{"compound": "ZrHfAsP", "space_group": "#186", "method": "DFT-LDA", "density of states within about 0.2 eV of the Fermi level [states/eV per atom]": 0.256}
{"compound": "HgK2GeSe4", "space_group": "#121", "method": "B1WC", "calculated band gap [eV]": 2.54}
{"compound": "Sr3AsCl3", "space_group": "Pm-3m", "method": "PET-OMAD-S (machine-learned potential)", "shear modulus (Hill average) [GPa]": 21.04, "Young's modulus (Hill average) [GPa]": 52.98, "elastic constant C11 [GPa]": 86.31, "elastic constant C12 [GPa]": 11.81, "elastic constant C44 [GPa]": 14.07, "Poisson's ratio (Hill average)": 0.259}
{"compound": "LiSrCuClF5", "space_group": "P1", "method": "SevenNet-0 (machine-learned potential)", "transverse speed of sound in a polycrystal [km/s]": 2.151, "elastic Debye temperature [K]": 292.2}
{"compound": "molybdenum tungsten carbide (MoW3C4)", "space_group": "#8", "method": "r2SCAN meta-GGA", "volume [Å³ per atom]": 11.3}
{"compound": "strontium copper oxide (SrCuO2)", "space_group": "#63", "system": "(010) in-plane biaxial strain of -2%", "method": "PBEsol+DMFT", "calculated band gap [eV]": 1.74, "measured": "unstrained SrCuO2 (Cmcm): band gap = 1.42 eV (single crystal, 300 K, polarized absorption)"}
{"compound": "MgAl2O4 spinel", "space_group": "Fd-3m", "method": "DFT (PBEsol)", "calculated band gap [eV]": 5.20}
{"compound": "Y2Cu2Sn", "space_group": "P2/m", "method": "optB86b-vdW", "density of states within about 0.4 eV of the Fermi level [states/eV per atom]": 0.679}
{"compound": "HgCd2MgSSe3", "space_group": "#6", "method": "DFT-LDA", "volume [Å³ per atom]": 25.8}
{"compound": "Zn2SiO4", "space_group": "#164", "method": "DFT (PBEsol)", "elastic Debye temperature [K]": 393.8, "measured": "Zn2SiO4 (willemite, R-3): Debye temperature = 815 K (298 K, calorimetric, effective value from heat capacity at room temperature)"}
{"compound": "Fe2Zn2OSe3", "space_group": "C222", "system": "on the lattice of Fe2Zn2OTe3", "method": "HSE06 hybrid DFT", "remark": "doubtful: it relaxed to a cell whose proportions differ from the given one's by over 8%", "calculated band gap [eV]": 1.62}
{"compound": "intermetallic Cd2ScPd2", "space_group": "#12", "method": "DFT-LDA", "formation energy [eV per atom]": -0.61}